First-principles data

Task: estimate the MACE-MPA-0 (machine-learned potential) result for tetragonal WSi2 in I4/mmm (-2.4% biaxial strain in the (001) plane).
Answer: wavenumber of the lowest-lying optical phonon at the Brillouin zone centre (negative if imaginary) 270.2 cm⁻¹

Task: estimate the GGA-PBEsol result for Hg4S3Se in P3m1.
Answer: wavenumber of the lowest-lying optical phonon at the Brillouin zone centre (negative if imaginary) 19.81 cm⁻¹

Task: estimate the revPBE result for Li2CdPb in F-43m.
Answer: enthalpy of formation -0.2 eV per atom

Q: What does PBE0@PBE give for Sn3HfF10 in Pmmm (at 12 GPa)?
A: The calculated band gap is 3.8 eV.

Q: What does GGA-PBEsol give for 2H-BaMnO3 in P63/mmc (-1% biaxial strain in the (10-10) plane) (remark: not the ground state)?
A: The mean atomic volume is 13 Å^3/atom.
When unstrained BaMnO3 (P63/mmc) is measured, the volume is 13.54 Å³/atom (diffraction).

Q: What does GGA-PBE give for CaFe10Si2 in P4/nmm?
A: The enthalpy of formation is -0.1 eV per atom.

Task: estimate the GGA-PBE result for Hf3ZrO8 in C2/c.
Answer: enthalpy of formation -3.4 eV per atom

Q: What does GGA-PBE give for TaNbO5 in Cmcm?
A: The lattice parameter a is 7.445 Å, the unit cell dimension b is 9.613 Å, the unit-cell edge length c is 7.458 Å, the density is 4.403 g/cc and the average nearest-neighbor distance is 1.913 Å.

Task: estimate the SCAN result for SiO2 in I41/amd.
Answer: mean atomic volume 9 Å^3/atom
Experiment gives SiO2 (P3221) a volume of 12.55 Å³/atom (diffraction).

Task: estimate the GGA-PBEsol result for NiAg in R-3m (remark: without LO-TO splitting).
Answer: highest Γ-point phonon frequency 264 cm⁻¹

Task: estimate the WC result for Co6PtNi in P-6m2 (+2% uniaxial strain along [11-20]).
Answer: magnetic moment per atom 1.4 Bohr magnetons per atom

Task: estimate the GGA-PBE result for Co2Ni2GeSi3 in Pm.
Answer: average DOS within approximately ±0.2 eV of the Fermi level 0.332 states/eV per atom